First-principles data

* MgZn3Te4 (P-43m), -3% biaxial strain in the (110) plane: DD-RSH-CAM computed E_gap 2.6 eV [experimental value: unstrained MgZn3Te4 (alloy, F-43m): band gap 2.4 eV (UV-vis-NIR transmittance)]